First-principles data

With PBE0, we obtain for W substituting for Nb in KNaEuNbO5 (P4/nmm) (1 in 4) (remark: doubtful) a calculated width of the largest electronic gap close to EF of 3.428 eV. With HSE06 hybrid DFT, we obtain for Y substituting for Sc in ScVO4 (C2/c) (1 in 4) a calculated width of the largest electronic gap close to EF of 3.951 eV and a calculated energy of the lowest unoccupied state relative to the highest occupied state of 3.951 eV. When undoped ScVO4 (I41/amd) is measured, the optical gap is 3.49 eV (77 K, lowest band of the luminescence excitation spectrum).